DFT results

Q: What does PBE give for cubic SrRuO₃ (under 5 GPa)?
A: The volume per atom is 12 A^3/atom.
Experimentally, SrRuO3 (Pnma) at ambient pressure has a volume of 12.08 Å³/atom (diffraction).

Task: estimate the LDA result for Y₃Pd₄ (R3̄, No. 148).
Answer: volume per atom 19 A^3/atom

Task: estimate the PBEsol result for wurtzite InAs.
Answer: volume per atom 28 A^3/atom
Measurements on InAs (F-43m) find a volume of 27.79 Å³/atom (diffraction).

Task: estimate the PBE result for hexagonal La2O2S (P-3m1) (+1.2% biaxial strain in the (10-10) plane).
Answer: volume per atom 20 A^3/atom
In the lab, unstrained La2O2S (P-3m1) shows a volume of 19.70 Å³/atom (diffraction).

Q: What does PBE give for ordered CdSe₀.₅Te₀.₅ (P4̄m2, No. 115)?
A: The volume per atom is 33 A^3/atom.

Task: estimate the PBE result for PbGe₇ (Pmm2, No. 25).
Answer: volume per atom 26 A^3/atom

Task: estimate the PBE+D3(BJ) result for SnSSe (P2/m, No. 10).
Answer: volume per atom 24 A^3/atom

Task: estimate the CHGNet 0.3.0+D3(BJ) (machine-learned potential) result for beta-NaBH₄ (P4₂/nmc, No. 137) (P42/nmc starting geometry).
Answer: volume per atom 8 A^3/atom

Task: estimate the PBE result for Ge8Si7C (Cm).
Answer: volume per atom 21 A^3/atom

Q: What does PET-OMat-S (machine-learned potential) give for MgCuO₂ (Amm2, No. 38)?
A: The volume per atom is 11 A^3/atom.

Q: What does SevenNet-l3i5 (machine-learned potential) give for SnSi3Ge4 (R3m) (-2.25% biaxial strain in the (0001) plane)?
A: The volume per atom is 23 A^3/atom.

Q: What does EAM (force field) give for gamma-CuTi-type ZrAg (remark: doubtful: it relaxed to a cell whose proportions differ from the given one's by over 8%)?
A: The volume per atom is 20 A^3/atom.
Measurements on it find a volume of 19.85 Å³/atom (diffraction).

Task: estimate the WC result for wurtzite BAs.
Answer: volume per atom 14 A^3/atom
Measurements on BAs (F-43m) find a volume of 13.63 Å³/atom (diffraction).

Q: What does PBEsol give for Hg₃SSeTe (Imm2, No. 44)?
A: The volume per atom is 24 A^3/atom.

Task: estimate the LDA result for Na₃AsTe₄ (I4̄2m, No. 121) (under 3 GPa).
Answer: volume per atom 25 A^3/atom

Task: estimate the rev-vdW-DF2 result for Mg₃H₄O₅ (P3̄m1, No. 164) ([11̄00] axis strained uniaxially by -1%).
Answer: volume per atom 8 A^3/atom